Simulation summary

MoBr6 (space group Im-3m) was studied in r²SCAN+rVV10, where its theoretical VBM–CBM gap equals 0.83 eV.

Within PBE+D3, Ba2CuTlO5 (space group P4/mmm) (+3% biaxial strain in the (001) plane) (remark: doubtful) is found to have a D(E) averaged from about 0.2 eV below to about 0.2 eV above EF of 0.692 states/eV per atom.

Ge2Mo3C3Sn2 (space group P3m1) was studied in rev-vdW-DF2, where its D(E) averaged from about 0.2 eV below to about 0.2 eV above EF equals 0.528 states/eV per atom.

A nanosheet of ReMoTe4 was studied in r²SCAN+SOC, where its D(E) averaged from about 0.2 eV below to about 0.2 eV above EF equals 0.326 states/eV per atom.

Within PBE, SrAl2SnO6 (space group P4/mmm, tetragonal) is found to have a cell volume per atom of 10.8 Å³ per atom.

Within r2SCAN, AuNaTe4 (space group P2/c, monoclinic) is found to have a cell length a of 9.416 angstrom, a lattice parameter b of 4.777 angstrom, a unit-cell parameter c of 10.25 angstrom, a ρ_calc of 6.042 g/cm^3, an average nearest-neighbor distance of 2.756 angstrom and an angle between the a and c axes of the conventional cell of 119.5 deg.

ilmenite-type LN (space group R-3, rhombohedral) was studied in HSE06@PBE, where its theoretical minimum direct band gap equals 5.908 eV. In the lab, LiNbO3 (R3c) shows a smallest direct gap of 4.3 eV (single crystal, 298 K, direct transition).

Within HSE06@PBE, c-sodium thiophosphate (+3% uniaxial deformation along [111]) is found to have a theoretical VBM–CBM gap of 3.29 eV. In the lab, unstrained Na3PS4 (P-421c) shows a band gap of 4.05 eV (powder, UV-vis diffuse reflectance).

Within PET-OMat-S (machine-learned potential), Hf2NbCN2 (space group I4mm) (remark: without LO-TO splitting) is found to have a top zone-centre optical mode of 580 cm-1.

GeSi3C4 (space group P3m1, trigonal) (+1.5% biaxial strain parallel to (0001), zero out-of-plane strain) was studied in PBEsol, where its strain-induced change in total energy equals 8.357 meV per atom and its ⟨σ∥⟩ (tension positive) equals 8.153 GPa.

Ru4IrNi3 (space group Fmm2, orthorhombic) (-3% biaxial strain parallel to (010), zero out-of-plane strain) was studied in PBEsol, where its D(E) averaged from about 0.2 eV below to about 0.2 eV above EF equals 1.235 states/eV per atom, its strain-induced change in total energy equals 55.42 meV per atom and its ⟨σ∥⟩ (tension positive) equals -25.31 GPa.

Within PBE, NbAs (space group I41md) is found to have a lowest Γ-point phonon frequency excluding acoustic modes (imaginary reported as negative) of 141.3 cm-1.

zinc dichloride (ZnCl2) (space group R-3m, rhombohedral) was studied in LDA, where its ε∞ (isotropic average) equals 3.691, its directionally averaged long-wavelength refractive index equals 1.921 and its linear birefringence (e-ray index minus o-ray index) equals -0.209. As measured, ZnCl2 (phase not stated) has a refractive index of 1.687 (at 589 nm).

Within PBE, Ga3NO3 (space group R-3m, rhombohedral) (+2% uniaxial deformation along [11-20]) is found to have an average lateral strain of -0.530 %.

Sr2HfZrO6 (space group Fm-3m) was studied in r²SCAN+rVV10, where its directionally averaged hole effective mass (harmonic mean) equals 1.284 m_0.

GeBiSbTe4 (space group R-3m) (+2% uniaxial strain along [1-100], other dimensions held) was studied in r²SCAN+rVV10, where its theoretical minimum direct band gap equals 0.459 eV. Experiment gives unstrained GeBiSbTe4 (trigonal, R-3m) a band gap of 0.2 eV.

Within SevenNet-l3i5 (machine-learned potential), LiMgZnMn3O8 (space group R3m) (-1.5% biaxial strain in the (0001) plane) is found to have a cell volume per atom of 10.5 Å³ per atom.

HgZn5Se6 (space group Pm, monoclinic) ((001) biaxial strain, ε = +1%) was studied in HSE06@PBE, where its theoretical VBM–CBM gap equals 1.58 eV.

hexagonal sodium bismuthide (space group P6_3/mmc, hexagonal) was studied in PBEsol, where its ρ_calc equals 3.774 g/cm^3, its average nearest-neighbor distance equals 3.165 angstrom, its cell length a equals 5.415 angstrom, its unit-cell parameter c equals 9.634 angstrom and its average of the 11 shortest interatomic distances from the Bi site equals 3.354 angstrom. Experimentally, it has a density of 3.7 g/cm³ (hexagonal, calculated density) and a = 5.459, c = 9.674 Å (Na3As type).

Within PBE, Pt3PdGe4 (space group Pm) (-1% uniaxial strain along [010]) is found to have a D(E) averaged from about 0.2 eV below to about 0.2 eV above EF of 0.273 states/eV per atom, a strain-induced change in total energy of 0.581 meV per atom and a uniaxial stress (+ tensile, − compressive) of -1.060 GPa.

Within AM05, LiPtF6 (space group R-3) (+1% uniaxial strain along [0001]) is found to have a cell volume per atom of 11.9 Å³ per atom.

Within PBEsol, IrPtSi2 (space group P2_1/m, monoclinic) is found to have a cell volume per atom of 14.5 Å³ per atom.

Within PET-MAD-S 1.6 (machine-learned potential), Ge7Si (space group Pmm2, orthorhombic) (remark: without LO-TO splitting) is found to have a top zone-centre optical mode of 380 cm-1.

Within HSE06, MgScSe2I (space group I-4m2, tetragonal) (+0.75% [001]/[100] shear strain) is found to have a theoretical VBM–CBM gap of 2.68 eV.

HfZrTi2O8 (space group Pmm2, orthorhombic) was studied in MACE-MPA-0 (machine-learned potential), where its cell volume per atom equals 13.2 Å³ per atom.

GeSi3O8 (space group C2, monoclinic) ((001) biaxial strain, ε = +2.4%) was studied in SCAN, where its theoretical minimum direct band gap equals 5.358 eV.

Within rSCAN, Pb3Nb2SnO9 (space group Pm, monoclinic) (remark: doubtful) is found to have a directionally averaged hole effective mass (harmonic mean) of 1.626 m_0.

InAl2N3 (space group Cmc21) (+1.5% uniaxial strain along [001]) was studied in r²SCAN+rVV10, where its theoretical minimum direct band gap equals 1.875 eV.

GaAlAs2 (space group P3m1, trigonal) was studied in revPBE+SOC, where its directionally averaged hole effective mass (harmonic mean) equals 0.172 m_0.

Within rev-vdW-DF2, Sn2Si4C3Ge3 (space group P3m1, trigonal) is found to have a cell volume per atom of 16.7 Å³ per atom.

Within PBEsol, cubic perovskite strontium stannate is found to have a me* of 0.20 m_0.

Within PBEsol, FeAlO3 (space group R32, rhombohedral) is found to have a cell volume per atom of 9.2 Å³ per atom. As measured, FeAlO3 (Pna21) has a volume of 9.82 Å³/atom (30 K, diffraction).